Calculated properties

HSE06 gives the (100) surface of Np (space group P4/nmm) (9.1 Å film) a work function of 3.61 eV. PBEsol gives Zr$_{2}$TaMoC$_{4}$ (space group P2/m) a density of states within about 0.4 eV of the Fermi level of 0.326 states/eV per atom. r²SCAN+SOC gives TaNbCo3Cu (space group Amm2) a density of states within about 0.4 eV of the Fermi level of 1.271 states/eV per atom. r²SCAN+rVV10+SOC predicts that the point defect Pb$_{Bi}$ in Ba$_{5}$Bi$_{3}$ (space group P6$_{3}$/mcm) (1-in-12 replacement) has a density of states within about 0.4 eV of the Fermi level of 0.389 states/eV per atom. PBEsol gives the point defect Ga$_{Sn}$ in Ti$_{3}$Sn (space group Pm-3m) (1-in-8 replacement) a substitution energy of -0.06 eV. HISS predicts that a tetragonal LaNaRb₂F₆(100) slab (space group I4/m) (film thickness 12.7 Å) has an ionization potential of 8.65 eV. vdW-DF-C09 predicts that Cl substituting for Se (site 1 of 4) in Pb7S3Se4 (space group Cm) (1 in 12) (remark: doubtful: it includes the strain energy of another functional's geometry) has a substitution energy of -0.47 eV. r2SCAN gives the (0001) ScPt$_{2}$Zn$_{2}$Ga$_{2}$ surface (space group R-3m) (20.7 Å thick) a work function of 4.04 eV. HSE06 gives the (10-11) Li$_{4}$CaSb$_{2}$ surface (space group R-3m) (7.9 Å thick) an electron affinity of 1.56 eV. HSE06+D3 predicts that a free-standing 2D crystal of Sn$_{3}$Ge$_{2}$S$_{2}$Se$_{8}$ (space group Cm) (2L) has a mean distance to the nearest neighbour of 2.557 Å, a height between the outermost atoms of 9.518 Å and a mean spacing of the layers of 6.308 Å. r²SCAN+rVV10 gives Ba3LaRu2O9 (space group P63/mmc) a largest spin moment on one atom of 0.870 μB. Experiment gives it an ordered moment of 1.3 μB (6-layer polytype, for Ru, 1.5 K, neutron powder diffraction). AM05 gives the (010) GaAl$_{3}$P$_{2}$Sb$_{2}$ surface (space group Cm) (6.2 Å thick) an electron affinity of 4.78 eV. PET-OMat-S (machine-learned potential) gives SnHgMg$_{2}$S$_{3}$Te (space group Imm2) a volume of 24.2 Å³ per atom. r2SCAN gives a free-standing 2D crystal of Hf$_{2}$Pt$_{2}$S$_{3}$Se$_{5}$ a lattice constant a of 7.360 Å, a lattice constant b of 12.23 Å and a height between the outermost atoms of 3.190 Å. HSE06 predicts that the (010) Fe$_{9}$Ge surface (space group C2/m) (7.9 Å thick) has a theoretical band gap of 0.00 eV. AM05 predicts that the (110) Fe$_{6}$PtPdNi$_{2}$ surface (space group P4mm) (7.5 Å thick) has a work function of 4.32 eV. mBEEF predicts that the point defect Ti$_{In}$ in InP (1-in-16 replacement) has a net spin moment of the cell of 1 μB and a largest spin moment on one atom of 0.873 μB. r2SCAN gives the (100) surface of InGa3N4 (space group I-42m) (9.3 Å film) a surface energy of 2.34 J/m². PBEsol predicts that Cd$_{5}$S$_{3}$SeTe (space group Imm2) (remark: doubtful) has a hole mass (harmonic mean over directions) of 0.200 m_e. PET-OMat-S (machine-learned potential) predicts that the (110) M-YTaO$_{4}$ surface (4.7 Å thick) has a surface energy of 0.93 J/m². HSE06 predicts that Ti$_{2}$Pt$_{2}$AlSb (space group I-42d) has a density of 9.464 g/cm³, a mean distance to the nearest neighbour of 2.572 Å, a lattice constant a of 6.057 Å, a lattice constant c of 12.14 Å and a mean distance from Al to its 10 nearest neighbours of 2.839 Å. optB88-vdW predicts that the neutral point defect Al$_{Ta}$ (site 2 of 2) in Ta$_{2}$MoAlN$_{2}$ (space group P2$_{1}$/m) (24 atoms per supercell, pure elements as reference) (remark: doubtful: it includes the strain energy of another functional's geometry) has a defect formation energy of -0.11 eV. r2SCAN predicts that the point defect Sb$_{Te}$ in K$_{3}$TaSeTe$_{3}$ (space group R3m) (1-in-12 replacement) has a substitution energy of 2.20 eV. optB88-vdW gives the point defect Zr$_{Y}$ in YZnNiGe$_{2}$ (space group I-4m2) (1-in-5 replacement) (remark: doubtful: it includes the strain energy of another functional's geometry) a substitution energy of 1.29 eV.